Q: What does AM05 give for InCsF3 (Fm-3m)?
A: The mean atomic volume is 21 A^3/atom.

Task: estimate the DSH result for Bi2Cu2O2SSe (P4mm) ([001] axis strained by +2.4%, remaining dimensions unchanged).
Answer: calculated E_g (direct) 1.578 eV
Experiment gives unstrained BiCuOS0.5Se0.5 (alloy, P4/nmm) a band gap of 0.89 eV (infrared diffuse reflectance).

Q: What does DFT-r2SCAN give for ordered Mg0.2Hg0.8S0.2Te0.8 (I-4m2) (P = 4.5 GPa)?
A: The cell parameter a is 4.460 Å, the lattice parameter c is 30.52 Å, the density is 7.490 g/cc, the average distance from each atom to its closest neighbor is 2.677 Å, the shortest Hg–neighbor distance in the first coordination shell is 2.556 Å and the maximum first-shell bond length around mercury is 2.766 Å.

Q: What does DFT-PBEsol give for MoTaSi (P-62m)?
A: The B_0 is 245 GPa.

Q: What does rVV10 give for BiAlSb2S6 (R3m)?
A: The mean atomic volume is 24 A^3/atom.

Task: estimate the DFT-PBEsol result for ordered PbHf0.5Zr0.5O3 (Imm2) (remark: without LO-TO splitting).
Answer: highest optical phonon frequency at Γ 796 1/cm

Task: estimate the DFT (LDA) result for ordered GaP0.8As0.2 (R3m).
Answer: ΔE_f -0.4 eV per atom

Q: What does rVV10 give for Al3GaN3P (P3m1)?
A: The frequency of the lowest Γ-point optical mode (negative values denote imaginary frequencies) is 53.68 1/cm.

Task: estimate the DFT-r2SCAN result for IrRbS2 (R-3m) (constrained to the KIrS2 lattice).
Answer: average distance from each atom to its closest neighbor 2.580 Å and average distance from the Rb site to its 6 nearest neighbors 3.117 Å

Q: What does r²SCAN+rVV10 give for HgCdMgTe3 (Imm2)?
A: The calculated band-gap energy is 1.0 eV.

Q: What does MACE-MPA-0 (machine-learned potential) give for ordered Cd0.25Hg0.5Zn0.25Te (Amm2)?
A: The mean atomic volume is 35 A^3/atom.

Q: What does DFT-r2SCAN give for SrCaCl2 (R-3m)?
A: The density is 2.229 g/cc, the average distance from each atom to its closest neighbor is 2.802 Å, the cell parameter a is 4.685 Å, the lattice parameter c is 23.35 Å and the average distance from the Cl site to its 4 nearest neighbors is 2.889 Å.